Q: What does DFT-r2SCAN give for a H_i^× center in bcc elemental tantalum (32 atoms per supercell)?
A: The DOS near E_F (about ±0.4 eV) is 1.196 states/eV per atom.

Task: estimate the vdW-DF-cx result for a Ta_V center (site 2 of 2) in V3CrO8 in Cmmm (1-in-6 replacement).
Answer: DOS near E_F (about ±0.4 eV) 0.357 states/eV per atom, degree of spin polarisation around E_F 76.02 %, M_tot per cell 9.999 Bohr magnetons and max. atomic spin moment m_s 2.370 Bohr magnetons

Task: estimate the r2SCAN+D3(BJ) result for L12 scandium trialuminide.
Answer: DOS near E_F (about ±0.4 eV) 0.293 states/eV per atom

Experiment gives FeI2 (P-3m1) an ordered moment of 3.7 μB (for Fe).
Q: What does r2SCAN+rVV10 give for iron diiodide in P-3m1?
A: The DOS near E_F (about ±0.4 eV) is 0.759 states/eV per atom and the max. atomic spin moment m_s is 3.506 Bohr magnetons.

Q: What does DFT-PBEsol give for a Ta_Hf center in C15 HfZn2 in Fd-3m (25% Ta doping) (remark: doubtful)?
A: The DOS near E_F (about ±0.4 eV) is 0.818 states/eV per atom.

Q: What does DFT-PBE give for an Al_Si center in A15 trimolybdenum silicide in Pm-3n (1-in-8 replacement)?
A: The DOS near E_F (about ±0.4 eV) is 0.500 states/eV per atom.

Task: estimate the DFT-PBEsol result for ordered Cd0.5Zn0.5O in P4/mmm.
Answer: DOS near E_F (about ±0.4 eV) 0.043 states/eV per atom

Task: estimate the DFT-PBEsol result for TiTa2NbC4 in P-1.
Answer: DOS near E_F (about ±0.4 eV) 0.319 states/eV per atom